Calculated properties

Cd6S5Se (C222, No. 21); HSE06; formation energy from the elements -0.78 eV atom⁻¹
RuAsSe (P21); r2SCAN+rVV10; formation energy from the elements -0.53 eV atom⁻¹
LiAgCuPS4 (Aem2); HSE06; formation energy from the elements -0.56 eV atom⁻¹
L12 Ni3Ge (Pm-3m); HSE06 (remark: doubtful: it includes the strain energy of another functional's geometry); formation energy from the elements -0.25 eV atom⁻¹; vs lab value: formation enthalpy -117 kJ/mol
Ti2ZrHfMg4O12 (R3, No. 146); PBEsol; formation energy from the elements -3.14 eV atom⁻¹
CoFeB2 (P21/c, No. 14); r2SCAN (remark: doubtful: it includes the strain energy of another functional's geometry); formation energy from the elements -0.23 eV atom⁻¹
SnCu8 (I4/mmm, No. 139); WC (remark: doubtful: it includes the strain energy of another functional's geometry); formation energy from the elements 0.03 eV atom⁻¹
CrMo2Nb3N6 (C2/m, No. 12); PBEsol (remark: not the ground state; doubtful); formation energy from the elements -0.87 eV atom⁻¹
V10Ge7 (P-31m, No. 162); MACE-MPA-0 (machine-learned potential); formation energy from the elements -0.30 eV atom⁻¹
NbZr2CN2 (I4/mmm, No. 139); r2SCAN+rVV10; formation energy from the elements -1.57 eV atom⁻¹
W5Mo3N8 (C2/m, No. 12); PBEsol; formation energy from the elements -0.47 eV atom⁻¹
NiRhTi2Sb2 (R3m, No. 160); LDA (remark: doubtful: it includes the strain energy of another functional's geometry); formation energy from the elements -0.64 eV atom⁻¹
CuPdBaSb2 (P4/nmm, No. 129); r2SCAN+SOC; formation energy from the elements -0.72 eV atom⁻¹
OsZrAs (P-62m, No. 189); GAM (remark: doubtful: it includes the strain energy of another functional's geometry); formation energy from the elements -0.48 eV atom⁻¹
NbZrHfS6 (P312, No. 149), two-dimensional crystal, 1 layer; vdW-DF3-opt2 (remark: doubtful: it includes the strain energy of another functional's geometry); formation energy from the elements -1.42 eV atom⁻¹
Ag2Mg4Ca (P42/mnm, No. 136); LDA (remark: doubtful: it includes the strain energy of another functional's geometry); formation energy from the elements -0.21 eV atom⁻¹
AgCuB2Se4 (I-4, No. 82); MS1; formation energy from the elements -0.06 eV atom⁻¹
LaNb2Al4 (I4/mmm); PET-MAD-S 1.6 (machine-learned potential); formation energy from the elements -0.44 eV atom⁻¹
NaTePO5 (P-1, No. 2); r2SCAN; formation energy from the elements -2.00 eV atom⁻¹
TaHfS2Se2 (Cm, No. 8), two-dimensional crystal, 1 layer; LDA (remark: doubtful: it includes the strain energy of another functional's geometry); formation energy from the elements -1.17 eV atom⁻¹
Cd4MgS3Te2 (I-4m2, No. 119); r2SCAN+D3(BJ)-ATM; formation energy from the elements -0.80 eV atom⁻¹
IrSbTe (P213); HSE06; formation energy from the elements -0.64 eV atom⁻¹
AgPdYMg (F-43m, No. 216); r2SCAN+D3(BJ); formation energy from the elements -0.54 eV atom⁻¹
La2Sb (P4/nmm); PET-OMat-S (machine-learned potential); formation energy from the elements -0.87 eV atom⁻¹; vs lab value: La2Sb (I4/mmm): formation enthalpy -293.8 kJ/mol, or -1.015 eV/atom (300 K, direct-reaction isoperibol calorimetry)